Simulation summary

According to hybrid DFT (HSE06), LiInSi2O6 (C2/c) has an average volume per atom of 11.3 Å³/atom. When it is measured, the volume is 11.19 Å³/atom (diffraction).
According to DFT (r2SCAN), Cu₂AlBS₄(110) (I-4, #82) has a surface energy γ of 1.13 J/m^2.
At the DFT (r2SCAN) level, Sc₃Ni₂Ga₉ (Immm, #71) shows a shear modulus of 60 GPa and a Young's modulus (Y) of 149 GPa.
According to DFT (r2SCAN), Ca₇MgPt₂₄O₄₈ (Cmmm, #65) has a ΔH_f of -1.23 eV per atom.
At the DFT (PBEsol) level, ThRh₄B₄ (P4₂/nmc, #137) shows an average volume per atom of 11.8 Å³/atom.
At the the study of doping limits (r²SCAN+rVV10, against HSE06's band edges) level, Bi₃InS₆ (R3m, #160) shows an n-type doping limit below the conduction band minimum of 0.01 eV and a p-type pinning level E_pin − E_VBM of 0.82 eV.
At the r²SCAN+rVV10 level, LaBi₃Te₆ (P2₁/m, #11) (remark: with spin-orbit coupling) shows an energy relative to competing phases of 31 meV per atom.
According to DFT (r2SCAN), Pt₁₅CdSi₂₄ (P3m1, #156) has a calculated E_gap of 0.00 eV.
At the HSE06, as a correction to r²SCAN+rVV10 level, TbZnPO(0001) (R-3m, #166) (atoms: as cut) (remark: 4f levels left out) shows a HSE06 ionization potential of 3.53 eV and an E_vac − E_C (HSE06) of 1.47 eV.
According to DFT (r2SCAN), ZrOsAl (Amm2, #38) has an elongation of the equilibrium crystal shape of 1.02, a flatness of the crystal's equilibrium form of 1.12, a surface energy weighted by Wulff facet area fractions of 2.13 J/m^2, an E_f of a 5 nm nanoparticle of -0.289 eV per atom and an equilibrium crystal shape (ECS) sphericity Ψ of 0.97.
At the DFT (r2SCAN) level, Cs2LiNbO4 (Cmc21) shows a ΔH_f of -2.46 eV per atom.
According to DFT (r2SCAN), LiCu₂As₂(11-2) (C2/m, #12) has a WF of 4.73 eV.